{"compound": "Ga4SbAs3", "space_group": "P-43m", "method": "DFT-LDA", "ΔH_mix relative to GaSb (F-43m) and GaAs (F-43m) [meV/atom]": 25.00}
{"compound": "NiMo", "space_group": "Pm-3m", "method": "r2SCAN meta-GGA", "ΔHf [eV per atom]": 0.34}
{"compound": "LiI", "space_group": "Fm-3m", "method": "DFT (PBEsol)", "G_VRH [GPa]": 15.15, "E_Hill [GPa]": 37.20, "C11 [GPa]": 42.88, "C12 [GPa]": 12.70, "C44 [GPa]": 15.19, "measured": "shear modulus = 10.89 GPa (rock salt, single crystal, 295 K, Hill average of single-crystal constants, ultrasonic pulse), Young's modulus = 27.45 GPa (NaCl structure, polycrystal, 298 K, Voigt-Reuss-Hill average of single-crystal constants, from single-crystal elastic constants), C11 = 28.5 GPa (NaCl type, 298 K, adiabatic), C12 = 14 GPa (rock salt, single crystal), C44 = 13.5 GPa (300 K)"}
{"compound": "B1 strontium sulfide", "method": "DFT-LDA", "remark": "without LO-TO splitting", "highest Γ-point phonon frequency [cm-1]": 194, "measured": "zone-centre TO phonon = 194 cm⁻¹ (NaCl type)"}
{"compound": "Au2Pb", "space_group": "Fd-3m", "method": "r2SCAN meta-GGA", "unit-cell edge length a [Å]": 8.051, "density ρ [g/cm3]": 15.30, "mean nearest-neighbour distance [Å]": 3.010, "average bond length from Pb to its 16 closest atoms [Å]": 3.375, "measured": "a = 7.92 Å (fcc)"}
{"compound": "CHf₂N₂Ti", "space_group": "P3m1, No. 156", "method": "r2SCAN meta-GGA", "ab-plane ρ × λ [10⁻¹⁶ Ω m²]": 8.959, "ρλ along the c-axis [10⁻¹⁶ Ω m²]": 14.29, "ν_VRH": 0.215, "polycrystalline P-wave velocity [km s⁻¹]": 6.747, "polycrystalline transverse sound velocity [km s⁻¹]": 4.066, "elastic Debye temperature θD [K]": 597.6}
{"compound": "HfNb3N4", "space_group": "P-6m2", "method": "DFT (PBEsol)", "electronic DOS in a window of about ±0.2 eV centered on the Fermi energy [states/eV per atom]": 0.187, "G_VRH [GPa]": 199.2, "E_Hill [GPa]": 495.8, "C11 [GPa]": 601.1, "C12 [GPa]": 197.9, "C13 [GPa]": 165.3}
{"compound": "C₄NbTi₃", "space_group": "Pm-3m, No. 221", "method": "PET-OMAD-S (machine-learned potential)", "ΔHf [eV per atom]": -0.89}
{"compound": "CGe₃", "space_group": "P-4m2, No. 115", "method": "PET-OMAD-S (machine-learned potential)", "C44 [GPa]": 78.38, "ν_VRH": 0.265, "hardness (Vickers, empirical estimate) [GPa]": 8.673, "polycrystalline P-wave velocity [km s⁻¹]": 5.625, "polycrystalline transverse sound velocity [km s⁻¹]": 3.179, "elastic Debye temperature θD [K]": 411.1}
{"compound": "Ca₂IP", "space_group": "R-3m, No. 166", "method": "PET-OMat-S+D3(BJ) (machine-learned potential)", "orientation-averaged phonon thermal conductivity at 300 K [W/(m·K)]": 3.301, "lattice contribution to the thermal conductivity normal to the c axis at 300 K [W/(m·K)]": 3.780, "κL,c(300 K) [W/(m·K)]": 2.342, "average lattice thermal conductivity of the isotopically pure crystal at 300 K [W/(m·K)]": 3.316}
{"compound": "AsNbSi", "space_group": "P4/nmm, No. 129", "system": "at p = 6 GPa", "method": "DFT (PBE)", "volume per atom [Å^3/atom]": 15.7, "measured": "AsNbSi (P4/nmm) at ambient pressure: volume = 16.04 Å³/atom (diffraction)"}
{"compound": "N₄SbTaZr₂", "space_group": "P-6m2, No. 187", "method": "MACE-MPA-0 (machine-learned potential)", "ΔHf [eV per atom]": -0.85}